DFT results

KLaAg6Sc3TaO12 [P312] by r2SCAN → volume 15.4 Å³ per atom
BaFe2GeSe6 [P4/ncc] by r2SCAN → volume 29.7 Å³ per atom
BaCo2GeO6 [P-31m], no spin by r²SCAN+U → volume 13.2 Å³ per atom
LaIrS3 [Pnma] by r2SCAN → volume 19.7 Å³ per atom
manganese diselenide [Pnnm] by r2SCAN → volume 22.3 Å³ per atom; vs measured: MnSe2 (Pa-3): volume 22.02 Å³/atom (diffraction)
RbLuCl3 [P63/mmc] by HSEsol → volume 28.3 Å³ per atom
CdI2-type zirconium diselenide by r²SCAN+rVV10 → volume 25.6 Å³ per atom
Y2NbS5 [Pnma] by r²SCAN+rVV10 → volume 19.6 Å³ per atom
LaTiSbS6 [Cmc21], no spin by r²SCAN+rVV10 → volume 22.2 Å³ per atom
ScVCoB6 [P2/m] by r2SCAN → volume 8.4 Å³ per atom
NbV3Pd8 [Pmmm] by r2SCAN → volume 14.8 Å³ per atom
Au5BO4 [P2/c] by r²SCAN+rVV10 → volume 14.0 Å³ per atom
KFe(HAsO4)(H2AsO4)2·H2O [Pc] by r²SCAN+U+rVV10 → volume 11.0 Å³ per atom
Y12Fe2Ru3Pb [Immm] by r2SCAN → volume 25.6 Å³ per atom
Mn2FeS3 [I-4m2] by r2SCAN → volume 20.5 Å³ per atom
CdIn2GeAs4 [I-4] by r²SCAN+rVV10 → volume 26.5 Å³ per atom
Cs3Tl2Sn4 [Immm] by r2SCAN → volume 43.2 Å³ per atom
BaNi2SiO6 [P21/m] by r²SCAN+U → volume 13.0 Å³ per atom
GeRu2O5 [P-1] by r2SCAN → volume 11.2 Å³ per atom
Th3P2N2 [R-3m] by r2SCAN → volume 22.1 Å³ per atom
Gd2MgO4 [P-3m1] by r2SCAN → volume 13.5 Å³ per atom
NbMnAuSnSi [P21/m] by r2SCAN → volume 18.0 Å³ per atom
CaCdSe2 [R-3m] by r2SCAN → volume 24.6 Å³ per atom
Fe3GaO6 [R3] by r²SCAN+U → volume 10.1 Å³ per atom
Tl2BaGeTe4 [I-42m] by r2SCAN → volume 35.6 Å³ per atom
LiSrCuO2 [P4122] by r2SCAN → volume 13.5 Å³ per atom
CBi [P-3] by r²SCAN+rVV10 → volume 22.1 Å³ per atom
Cs3Bi2CuS5 [P2/c] by r²SCANh → volume 32.0 Å³ per atom
Ra5Pb2Te4 [I4/mmm] by optB86b-vdW → volume 44.4 Å³ per atom
ZrMoBC [Cmcm] by r2SCAN → volume 11.7 Å³ per atom
LiScGeS4 [Pnma] by r²SCAN+rVV10 → volume 20.4 Å³ per atom
CoWO3(SeO4) [P-1] by r²SCAN+U+rVV10 → volume 14.3 Å³ per atom